CsCl-type rubidium iodide(110) (space group Pm3̄m, cubic), 15.4 Å thick; HSE06; calculated band-gap energy 4.20 eV [observed: bulk RbI (rocksalt, Fm-3m): band gap = 6.1 eV]
hexagonal-diamond Ge (space group P63/mmc), (11-20) surface, 12.0 Å film, hydrogen-capped; HSE06; calculated band-gap energy 1.48 eV
InGaAlP3 (space group P3m1), (11-20) surface, 5.9 Å film; PBE; calculated band-gap energy 0.58 eV
HfO2 (space group Pca21), (100) surface, 7.8 Å film; LDA; calculated band-gap energy 3.94 eV [observed: bulk HfO2 (phase not stated): band gap = 5.8 eV (approximate)]
BN (boron nitride) (space group Fmm2, orthorhombic); HSE06@PBE; calculated band-gap energy 4.61 eV [observed: BN (hexagonal, P63/mmc): band gap = 6.4 eV (approximate)]
GeTiO3 (space group R-3); HSE06; calculated band-gap energy 1.87 eV
GaS (gallium(II) sulfide), two-dimensional crystal; HSE06@PBE; calculated band-gap energy 3.22 eV
HCdOCl (space group P63mc), (11-20) surface, 7.3 Å film; HSE06@PBE; calculated band-gap energy 4.61 eV
monoclinic zirconia(001), 5.2 Å thick; PBE; calculated band-gap energy 3.89 eV [observed: bulk ZrO2 (P21/c): band gap = 5.3 eV]
Mo2SSe3 (space group Cm), sheet, 3 layers; PBE+D3(BJ); calculated band-gap energy 0.82 eV
wurtzite indium nitride(112̄0), 5.3 Å thick; PBEsol; calculated band-gap energy 0.41 eV [observed: bulk InN (wurtzite, P63mc): band gap = 0.69 eV (0 K)]
LaCuSb₂(100) (space group P4/nmm, tetragonal), 8.8 Å thick; r2SCAN; calculated band-gap energy 0.00 eV [observed: bulk LaCuSb2 (P4/nmm): band gap = 0 eV (a metal, no gap)]